First-principles data

At the BLYP level, Ca1 Cu1 Ni1 P2 (space group I-4m2, No. 119) shows a density of states within about 0.2 eV of the Fermi level of 0.301 states/eV per atom.
According to DFT (r2SCAN), Mg1 N1 Y3 (space group Pm-3m, No. 221) (+3% biaxial strain in the (001) plane, other dimensions held) (remark: doubtful: the average over energy may be far from the value at the Fermi level itself, and can even change the other way) has a density of states within about 0.2 eV of the Fermi level of 0.908 states/eV per atom.
At the DFT (PBEsol) level, sodium zirconium oxide (Na2ZrO3) (space group C2/c, No. 15) (remark: without LO-TO splitting) shows a highest zone-center phonon frequency of 707 cm-1.
At the AM05 level, Ca1 Hg2 Mg2 (space group I4/mmm, No. 139) (on the lattice of CaMg2Au2) shows a density of states within about 0.2 eV of the Fermi level of 0.484 states/eV per atom.
At the DFT (r2SCAN) level, Bi1 F4 Fr2 H2 K1 (space group I4/mmm, No. 139) shows a volume of 22.4 Å³/atom.
Measurements on GaS (3-layer polytype, R-3m) find a band gap of 2.55 eV (film, room-temperature photoluminescence). According to DD-RSH-CAM, gallium monosulfide (GaS) (space group R-3m, No. 166) (+0.75% shear strain between [11-20] and [0001]) has a calculated smallest direct gap of 3.102 eV.
At the hybrid DFT (HSE06) level, Al1 K1 Te2 (space group I4/mcm, No. 140) shows a formation energy of -0.93 eV/atom.
At the MS-B86bl level, Ge1 Nb1 Ni1 (space group P63mc, No. 186) shows a volume of 14.3 Å³/atom.
According to DFT (PBEsol), Cd1 Pb2 S2 Se1 (space group P-3m1, No. 164) (remark: doubtful) has a static dielectric constant of 83.3.
At the MACE-MPA-0 (machine-learned potential) level, Cs2AgBr (space group R3m) shows a formation energy of -0.89 eV/atom.
According to HISS, Al1 Co1 Ti1 (space group I4mm, No. 107) has a lowest optical phonon at the zone centre (negative if imaginary) of 199.6 cm⁻¹.
At the hybrid DFT (HSE06) level, Se1 Te1 Zn2 (space group P3m1, No. 156) shows a mean electron effective mass of 0.14 m_e.